DFT results

With BEEF-vdW, we obtain for Lu4SnC2Sb in #187 a density of states within about 0.2 eV of the Fermi level of 0.326 states/eV per atom.
Calculations on InHfSb in P4/nmm with GGA-PBEsol (remark: without LO-TO splitting) yield a highest zone-center phonon of 172 cm-1.
With r²SCAN, we obtain for ZrVAs2 in #186 (remark: not the ground state) a magnetic moment of 0.57 μB/atom.
With vdW-DF3-opt1, we obtain for TaW5 in #65 a volume of 16.0 Å³/atom.
Calculations on NbIrPb in F-43m with HSE yield a formation energy of -0.36 eV/atom.
With SCAN+rVV10, we obtain for Rb2TeO4 in #139 a formation energy of -1.61 eV/atom.
With rMGGAC, we obtain for AgGaSe2 in #115 (remark: doubtful: the run may have ended in a false, metastable or unconverged electronic or spin state) a calculated band gap of 1.26 eV. In experiments on AgGaSe2 (I-42d), the band gap is 1.83 eV.
Calculations on Mg6RhAg in #139 with GGA-PBEsol yield a density of states within about 0.2 eV of the Fermi level of 0.338 states/eV per atom, a shear modulus (Hill average) of 31.82 GPa, a Young's modulus (Hill average) of 79.88 GPa, an elastic constant C11 of 105.0 GPa, an elastic constant C12 of 26.75 GPa and an elastic constant C13 of 43.64 GPa.
Calculations on Ag2SbTe in #187 with MACE-MPA-0 (machine-learned potential) yield a volume of 25.1 Å³/atom.
With r²SCAN, we obtain for HgZnTe2 in P-4m2 (+3% biaxial strain in the (001) plane) a mean lattice thermal conductivity at 300 K of 1.826 W/(m K), a lattice thermal conductivity across the c axis at 300 K of 2.104 W/(m K), a lattice thermal conductivity along the c axis at 300 K of 1.269 W/(m K) and a mean lattice thermal conductivity at 300 K with a single isotope of each element of 1.839 W/(m K).
With r²SCAN, we obtain for Y2MnFe3Al4C2 in #69 a volume of 13.7 Å³/atom.
Calculations on PoO2 in #225 (+2% equibiaxial strain in (001)) with HSE yield a density of 9.740 g/cm³, a mean distance to the nearest neighbour of 2.372 Å, a shortest distance from Po to its first shell of neighbours of 2.372 Å, a longest distance from Po to its first shell of neighbours of 2.372 Å and a strain normal to the (001) plane of -1.051 %. In the lab, unstrained PoO2 (Fm-3m) shows a density of 8.9 g/cm³.
With PET-OMAD-S (machine-learned potential), we obtain for MgSn2HgSe4 in #10 a volume of 23.9 Å³/atom.
Calculations on CuAl3 in Pm-3n with rVV10 yield a volume of 15.4 Å³/atom.
With r²SCAN, we obtain for BiSb3Nb4O16 in #1 (remark: without LO-TO splitting) a highest zone-center phonon of 898 cm-1.
With LDA, we obtain for HfZrRu2As2 in P-4m2 a density of states within about 0.2 eV of the Fermi level of 1.188 states/eV per atom.